{"compound": "RuIr2Si6", "space_group": "No. 139", "method": "LDA", "remark": "doubtful: it includes the strain energy of another functional's geometry", "E_f [eV atom⁻¹]": -0.46}
{"compound": "HfSi2 (hafnium disilicide)", "space_group": "No. 71", "method": "r2SCAN", "volume per atom [A^3/atom]": 15.9, "experimental value": "HfSi2 (Cmcm): volume 16.23 Å³/atom (diffraction)"}
{"compound": "Al2GaBAs4", "space_group": "No. 111", "method": "PBEsol", "calculated bandgap [eV]": 0.49}
{"compound": "MgCdInGa3O8", "space_group": "R3m", "method": "LDA", "remark": "doubtful: it includes the strain energy of another functional's geometry", "E_f [eV atom⁻¹]": -2.04}
{"compound": "gamma-Zn3P2O8", "space_group": "P21/c", "method": "PBE+D3(BJ)", "remark": "doubtful: it includes the strain energy of another functional's geometry", "E_f [eV atom⁻¹]": -1.88, "experimental value": "Zn3P2O8 (phase not stated): formation enthalpy -2892 kJ/mol (298 K)"}
{"compound": "LaAsP2", "space_group": "C2/m", "system": "+3% biaxial strain in the (010) plane", "method": "r2SCAN", "volume per atom [A^3/atom]": 22.3}
{"compound": "CaRh2", "space_group": "No. 227", "system": "under an applied pressure of 7.5 GPa", "method": "WC", "density of states within about 0.2 eV of the Fermi energy [states/eV per atom]": 1.012}
{"compound": "BiSbS3", "space_group": "No. 12", "method": "PBE", "calculated lowest direct band-gap energy E_dir [eV]": 0.265}
{"compound": "cubic perovskite CaMoO3", "method": "PBEsol", "volume per atom [A^3/atom]": 12.0, "experimental value": "CaMoO3 (Pnma): volume 11.84 Å³/atom (diffraction)"}
{"compound": "reidite (ZrSiO4)", "space_group": "I41/a", "method": "HSE06@PBE", "calculated lowest direct band-gap energy E_dir [eV]": 6.422}
{"compound": "GeSb2Se4", "system": "2D slab", "method": "rev-vdW-DF2", "remark": "doubtful", "EA [eV]": 4.96}
{"compound": "Lu3V8Ru3Ga", "space_group": "No. 221", "method": "PBE", "lattice parameter a [Å]": 6.263}